First-principles data

Pt2ZnGa (P4/mmm); r²SCAN; magnetic moment per atom 0.00 μB/atom
lithium phosphide (Fm-3m, #225), compare: structure; PBE against the same structure; PBE energy above the lower-lying structure in the trial's report 33 meV per atom
Th16As2O29 (I-42m); r²SCAN; magnetic moment per atom 0.00 μB/atom
PrMg2 (P4/nmm, #129); r²SCAN (remark: 4f moments left out; the magnetic order is undecided); maximum atomic magnetic moment μ_max 0.11 μ_B; magnetic polarization J 0.02 T; abs(P(E_F)) 4 %; E(lowest non-FM order) − E(FM) 4 meV per magnetic atom; vs experimental value: PrMg2 (Fd-3m): ordered moment = 2 μB (for Pr, neutron powder diffraction)
ZrPtAu (I4mm, #107), oxygen in an interstitial position (O_i); r²SCAN; single-atom oxygen binding energy in the host 0.94 eV; volume occupied by a single inserted O atom 11.3 Å3; net cell magnetic moment change ΔM for one added O atom 0.00 μ_B
OsPS (P2_1/c, #14); r²SCAN; bulk modulus B_0 206 GPa
ThRh2 (P63/mmc), (11-20) surface; PBE; γ_surf 1.28 J m⁻²
monazite-type bismuth(III) phosphate (P2_1/c, #14); r²SCAN; volumetric mass density 6.79 g/cm3; decomposition energy (negative if stable) -88 meV per atom; atomisation energy per atom 4.93 eV per atom; vs experimental value: BiPO4 (P21/m): density = 6.323 g/cm³
Cu2O with Na impurities at 10^16 cm⁻³, grown at 600 °C under conditions corresponding to 0.8 on a scale from anion-poor (0) to anion-rich (1); r2SCAN; thermal ionisation energy of the acceptor 0.145 eV; log₁₀ of the charge carried by compensating defects in e per cm³ 13.69
Sc2OsZn (Fm-3m, #225), (1 1 1) slab; r2SCAN+rVV10; electron work function 3.42 eV
Rh4H3 (Pm-3m); r2SCAN+rVV10; volumetric mass density 11.06 g/cm3; decomposition energy (negative if stable) 72 meV per atom; atomisation energy per atom 4.27 eV per atom; N(E_F) 0.62 per eV per atom
Pt5Au (C2/m, #12), (0 0 1) slab; PET-MAD; E_TS for H2O dissociation (relaxed and evaluated with an ML potential) 0.36 eV; ΔE_ads of undissociated H2O (relaxed and computed with an ML potential) -0.59 eV; H2O dissociation final-state energy E_FS (adjacent fragments, ML potential energies and geometries) 0.13 eV